Measurements on Ni3Fe (Pm-3m) find a volume of 11.14 Å³/atom (diffraction). According to EAM (force field), Ni3Fe (P4/nmm) has a cell volume per atom of 10.8 Å3/atom.
According to HISS, the (100) surface of Ag7Cu2 (P-1) (14.4 Å film) has a calculated E_g of 0.00 eV.
According to PBEsol, a (10-10) film of TiCr2 (roughly 8 angstroms thick) has a calculated E_g of 0.00 eV.
According to HISS, a (010)-oriented Ta5Mo3 surface (C2/m) (t_film = 4.8 Å) has a calculated E_g of 0.00 eV.
According to TASK, a (100) film of ScZrIn (thickness of about 8 Å, with substitution of the outermost In by Ga) has an E_vac − E_F of 2.67 eV.
At the r2SCAN level, Hf3ZrCN2 (R3m) shows a formation energy per atom of -1.41 eV atom⁻¹.
At the BEEF-vdW level, a neutral silver antisite on the indium site in Au8Ag3In2 (Cmmm) (26-atom simulation cell) shows a near-Fermi-level density of states (DOS, window half-width ≈ 0.4 eV) of 0.305 states/eV per atom.
At the HSEsol level, the (010) surface of NiTi (Pnma) (8.1 Å film) shows an E_vac − E_F of 4.46 eV.
At the r²SCAN+D3(BJ) level, a sheet of Cu2MoBr6 (R-3) (2-layer stack) shows a ⟨d_NN⟩ of 2.367 Å, a vertical height h between the lowest and highest atoms of 9.251 Å and a mean interlayer d-spacing of 6.162 Å.
At the PBEsol level, the neutral calcium vacancy in Ca6Sn2O (P-3m1) (27-atom cell, chemical potentials of the pure elements) shows a defect formation energy of 1.37 eV.
According to r2SCAN, Cu substituting for Pt in CrIrPt2 (P4/mmm) (1 in 16) has a lattice parameter along the a axis of 3.845 Å, a c-axis lattice parameter of 3.878 Å, an average distance from the dopant site to its 12 nearest neighbors of 2.700 Å and an atomic volume change ΔΩ/Ω_0 of -0.599 %.
According to BEEF-vdW, Al substituting for Pt in Ca2PtSi (R3m) (1 in 7) has a near-Fermi-level density of states (DOS, window half-width ≈ 0.4 eV) of 0.658 states/eV per atom.
At the HSE06 level, Co6GaAl5 (Cmmm) shows a near-Fermi-level density of states (DOS, window half-width ≈ 0.4 eV) of 0.269 states/eV per atom.
According to PBEsol, Co4Ni (I4/m) has a formation energy per atom of 0.01 eV atom⁻¹.
As measured, Sr2P2O7 (α, Pnma) has a static permittivity of 7.1 (ceramic, at microwave frequency). At the PBEsol level, strontium pyrophosphate (C2/m) shows a static k value of 7.9.
At the HSE06 level, a (10-10)-oriented Sc4PtNi2Au surface (R-3m) (t_film = 5.3 Å) shows an E_vac − E_F of 3.34 eV.
As measured, undoped H4MnAs3NS6 (R3) has a band gap of 2.08 eV (optical absorption edge). According to PBE0, substitutional carbon on the nitrogen site in H4MnAs3NS6 (R3) (1/4 substitution) (remark: doubtful: the k-mesh, or the interpolation on it, may be too coarse) has a calculated maximum gap around the Fermi energy of 2.324 eV.
According to r2SCAN, SrRhNiSb2 (P4/nmm) has a near-Fermi-level density of states (DOS, window half-width ≈ 0.2 eV) of 0.695 states/eV per atom.
According to PBEsol, 6H-BaFeO3 (P63/mmc) has a near-Fermi-level density of states (DOS, window half-width ≈ 0.4 eV) of 0.258 states/eV per atom, a spin polarization around the Fermi energy of -55.93 % and a maximum atom-resolved spin moment of 3.419 Bohr magnetons.
At the r2SCAN level, substitutional selenium on the chlorine site (next to 1 Au) in Cs2CuAuCl6 (I4/mmm) (1/18 substitution) shows a total spin moment per cell of 1 Bohr magnetons and a maximum atom-resolved spin moment of 0.555 Bohr magnetons.
When undoped Pb3O4 (red lead, P42/mbc) is measured, the band gap is 2.25 eV. At the WC level, substitutional indium on the lead site (6-fold site) in red lead (Pb3O4) (1/12 substitution) shows a calculated maximum gap around the Fermi energy of 1.252 eV and a calculated energy gap between occupied and unoccupied states of 0.000 eV.
At the HSE06 level, Y6AsN2S2 (C2/m) (remark: doubtful: it includes the strain energy of another functional's geometry) shows a formation energy per atom of -1.74 eV atom⁻¹.
According to HISS, a sheet of LiTlCl4 (C2/m) (3-layer stack) has a calculated E_g of 3.99 eV.
According to PBEsol, substitutional thallium on the indium site in CrCo2In Heusler alloy (1/8 substitution) has a lattice parameter along the a axis of 5.894 Å, an average distance from the dopant site to its 8 nearest neighbors of 2.583 Å and an atomic volume change ΔΩ/Ω_0 of 0.436 %.
At the r²SCAN+rVV10 level, a (100)-oriented Sr2In2O5 surface (C2/m) (t_film = 14.4 Å) shows an EA of 2.31 eV.
According to HSE06, the (0001) surface of Y4RuIr2 (R-3m) (15.5 Å film) has a calculated E_g of 0.00 eV.
According to r²SCAN+SOC, Zr2MoB6 (P6/mmm) has a calculated E_g of 0.00 eV.
According to HSE06, a neutral titanium antisite on the cobalt site (next to 8 Co and 4 Ti) in TiMoCo6 (P4/mmm) (32-atom cell, chemical potentials of the pure elements) (remark: doubtful: it includes the strain energy of another functional's geometry) has a defect formation energy of -0.18 eV.
At the HSE06 level, the neutral sulfur vacancy (site 5 of 6) in ScIn3S6 (P21/m) (40-atom simulation cell) shows a calculated maximum gap around the Fermi energy of 1.675 eV and a calculated energy gap between occupied and unoccupied states of 0.000 eV.
According to r2SCAN, CdSn4Se5 (I4/mmm) has a near-Fermi-level density of states (DOS, window half-width ≈ 0.2 eV) of 0.032 states/eV per atom.
According to HSE06, TaNb10 (C2/m) has a near-Fermi-level density of states (DOS, window half-width ≈ 0.4 eV) of 1.181 states/eV per atom.
At the PBEsol level, a (001)-oriented Nb6Mo5Al surface (Immm) (t_film = 20.3 Å) shows a surface energy per unit area of 2.91 J m-2.